DFT results

ScVWO₇ (P1̄, No. 2)
functional: r2SCAN+rVV10
computed smallest direct gap: 3.24 eV

SrScAlTiO₆ (P2₁/c, No. 14)
functional: HSE06 hybrid DFT
computed smallest direct gap: 5.98 eV

MnScInAlO₆ (P3m1, No. 156)
functional: HSE06 hybrid DFT
computed smallest direct gap: 2.86 eV

La₅Mo₂O₁₂ (C2, No. 5)
functional: r2SCAN+U
computed smallest direct gap: 1.52 eV

Na₄WO₅ (P1̄, No. 2)
functional: HSE06 hybrid DFT
computed smallest direct gap: 5.03 eV
computed E_g^SOC: 4.91 eV

CsCN (R3m)
functional: HSE06 hybrid DFT
computed smallest direct gap: 7.07 eV

ZrSbN₃ (R3c, No. 161)
functional: r2SCAN meta-GGA
computed smallest direct gap: 2.65 eV

Cs8CrO5(N3)3F (P1)
functional: r2SCAN+rVV10
computed smallest direct gap: 0.62 eV

K₃MnGa₂O₆(OH)₄ (P1, No. 1)
functional: HSE06 hybrid DFT
computed smallest direct gap: 2.01 eV
computed E_g^SOC: 2.01 eV

Cu₇PdO₆ (C2/m, No. 12)
functional: r2SCAN+U
computed smallest direct gap: 0.68 eV

Rb₂AuSn (I4̄c2, No. 120)
functional: HSE06 hybrid DFT
computed smallest direct gap: 1.15 eV
computed E_g^SOC: 1.07 eV

Ca3CrO4 (Pmmm)
functional: HSE06 hybrid DFT
computed smallest direct gap: 2.66 eV

ZnNi₃O₄ (I4/mmm, No. 139)
functional: r2SCAN+U
computed smallest direct gap: 2.55 eV

Sc₂Be₂C₂S (R3̄m, No. 166)
functional: HSE06 hybrid DFT
computed smallest direct gap: 2.19 eV

Mg₃InN₃ (R3̄m, No. 166)
functional: r2SCAN meta-GGA
computed smallest direct gap: 0.68 eV

K₃Mn₅Al₂TiO₁₆ (P1, No. 1)
functional: HSE06 hybrid DFT
computed smallest direct gap: 2.85 eV

AlBO₃ (C2/c, No. 15)
functional: HSE06 hybrid DFT
computed smallest direct gap: 6.93 eV

Ag(BF₄)F (P4/n, No. 85)
functional: r2SCANh
computed smallest direct gap: 2.27 eV
crystal density: 4.02 g/cm^3
formation energy with respect to competing phases: -48 meV per atom

wurtzite BeS
functional: HSE06 hybrid DFT
computed smallest direct gap: 6.22 eV

Cs₈TeSe₃ (Pm3̄m, No. 221)
functional: HSE06 hybrid DFT
computed smallest direct gap: 2.59 eV

CsInO₂ (Pbca, No. 61)
functional: HSE06 hybrid DFT
computed smallest direct gap: 3.45 eV

senarmontite (Sb₂O₃)
functional: HSE06 hybrid DFT
computed smallest direct gap: 4.51 eV
experimental value: Sb2O3 (Pccn): optical gap = 3.32 eV (taking the transition as direct, at an unstated temperature, by diffuse reflectance, on a powder)

ZrV2O6 (Pbcn)
functional: r2SCAN+U
computed smallest direct gap: 0.77 eV

Rb₇Mn₂I₁₁ (Pc, No. 7)
functional: r2SCAN+U+rVV10
computed smallest direct gap: 3.60 eV